First-principles data

With r2SCAN, we obtain for CsCl-type NiMn a cell volume per atom of 12 A^3/atom. As measured, it has a volume of 13.23 Å³/atom (diffraction). Calculations on hcp Al in P63/mmc (-0.8% uniaxial strain along [0001]) with OFR2 (remark: doubtful: the k-mesh, or the interpolation on it, may be too coarse) yield a cell volume per atom of 16 A^3/atom. In the lab, unstrained Al (Fm-3m) shows a volume of 16.41 Å³/atom (diffraction). With r2SCAN, we obtain for In2 N5 Sc2 Y1 in R3m, no. 160 (+1.5% axial strain in the [0001] direction) an average Poisson strain of -0.280 %. Calculations on Bi1 Fe1 Te1 in P2_1/c, no. 14 (at the lattice parameters of FeSbTe) with WC yield a computed VBM–CBM gap of 0.3 eV. Calculations on 3R-molybdenum disulfide (+4.5% [11-20]/[0001] shear strain) with PBEsol+DMFT yield a computed VBM–CBM gap of 1.0 eV. With HSE06+D3(BJ), we obtain for S2 Sb4 Se3 Te1 in Pm, no. 6 an E_onset (α = 10 μm⁻¹) of 1.381 eV, a R(589 nm) of 58.78 %, an index of refraction at 589 nm of 6.380, an extinction coefficient at 589 nm of 2.729 and an extinction coefficient at 193 nm of 1.664. With rev-vdW-DF2, we obtain for sodium hydrogen selenide (NaHSe) in P4/nmm, no. 129 (at the lattice parameters of NaHS) an E_onset (α = 10 μm⁻¹) of 4.255 eV, a R(589 nm) of 14.17 %, an index of refraction at 589 nm of 2.208, an extinction coefficient at 589 nm of 0.001, an index of refraction at 193 nm of 2.428 and an extinction coefficient at 193 nm of 1.877. Calculations on Mg2 Ni9 Sc1 in R-3m, no. 166 (biaxially strained by -1% in the (0001) plane) with PBEsol yield a magnetic moment per atom of 0.1 μB per atom. Calculations on Ag2 As1 In1 S4 in I-4, no. 82 with SevenNet-0+D3(BJ) (machine-learned potential) yield a cell volume per atom of 24 A^3/atom. With LMBJ, we obtain for lead metagermanate (PbGeO3) in Pmmn, no. 59 a directionally averaged hole effective mass (harmonic mean) of 1.391 mₑ. With LDA, we obtain for silver (Ag) in Im-3m, no. 229 (+2.4% axial strain in the [001] direction) (remark: doubtful) a strain energy of -2.995 meV atom⁻¹. With SOGGA, we obtain for Cu2 Ni3 Zn3 in Immm, no. 71 (biaxially strained by +1.5% in the (001) plane) a density of states within about 0.2 eV of the Fermi energy of 0.402 states/eV per atom.